| crystal | space group | system | theory | remark | V/N [Å³ per atom] | expt. |
|---|---|---|---|---|---|---|
| Cd5Se2Te4Zn | P3m1 | - | DFT-r2SCAN | - | 31.9 | - |
| Al4As4InSb | R3m | -1% (11-20) biaxial strain | HSEsol+SOC | - | 24.4 | - |
| AlLaSn | P-6m2 | - | SCAN | - | 26.5 | - |
| GeRu5 | P2/m | +2% strain applied along the [010] axis | r2SCAN+SOC | - | 13.9 | - |
| Ca4Ag3AuAs4 | Imm2 | - | DFT-HSE06 | - | 22.6 | - |
| Al3CaCuGe2La2 | Amm2 | - | AM05 | - | 21.3 | - |
| Hf5Ru3 | P4/mmm | - | DFT-r2SCAN | - | 18.0 | - |
| Al4As3P | R3m | - | DFT-r2SCAN | - | 22.2 | - |
| AuV3 | Cmmm | - | DFT-PBEsol | - | 14.0 | AuV3 (Pm-3m): volume = 15.57 Å³/atom (diffraction) |
| InSn | P4/mmm | - | r2SCAN+SOC | - | 26.9 | - |
| Na3InI2Cl4 | P-1 | +1% biaxial strain in the (001) plane | PET-OMAD-S+D3(BJ) (machine-learned potential) | - | 27.7 | - |
| RuW3O8 | Immm | - | PET-OMAD-S (machine-learned potential) | - | 10.9 | - |
| AuTa | Cmme | - | DFT-HSE06 | - | 17.6 | - |
| Au2SnInSb | P3m1 | - | rVV10 | - | 26.3 | - |
| MgCd2BeTe4 | Pm | - | r2SCAN+D4 | - | 31.1 | - |
| FH2MgRb | P4/mmm | +1.5% strain applied along the [110] axis | SOGGA11 | - | 16.6 | - |
| Cd3Mg2S3Te2 | R3m | - | DFT-r2SCAN | - | 28.2 | - |
| TaNb4N5 | Amm2 | - | DFT-HSE06 | - | 10.7 | - |
| GaN2SiV4 | P-6m2 | - | DFT-PBEsol | - | 11.1 | - |
| Al2PSb | P3m1 | -3% strain applied along the [11-20] axis | TM | - | 23.9 | - |
| IrTi4Zn3 | P4/mmm | - | PET-OMat-S (machine-learned potential) | - | 15.4 | - |
| AuCoPSr2 | P4/mmm | - | DFT (LDA) | - | 25.6 | - |
| AsFeNi | P-62m | - | DFT-r2SCAN | not the ground state | 12.9 | - |
| Mg2Pb3S4Se | R3m | - | DFT-r2SCAN | - | 30.0 | - |
| NbSi4C5 | I-4m2 | - | DFT-r2SCAN | - | 11.1 | - |
| CuMgSe4Zn2 | I-42m | - | DFT-HSE06 | - | 23.3 | - |
| β-Br2Sr | - | - | PET-OMAD-S (machine-learned potential) | - | 32.5 | Br2Sr (P4/n): volume = 32.08 Å³/atom (diffraction) |
| Cd3S2Se | P31m | - | Stillinger-Weber (force field) | - | 25.8 | - |
| CuLaO2 | Pmma | - | DFT-r2SCAN | - | 16.2 | CuLaO2 (R-3m): volume = 18.10 Å³/atom (diffraction) |
| Al2GaN4Sc | P3m1 | -0.5% strain applied along the [0001] axis | DFT-r2SCAN | - | 11.6 | - |
| ClHIK | Pm | at 2 gigapascals | DFT-HSE06 | - | 28.5 | - |
| C2TiV2 | Immm | - | vdW-DF3-opt2 | - | 11.0 | - |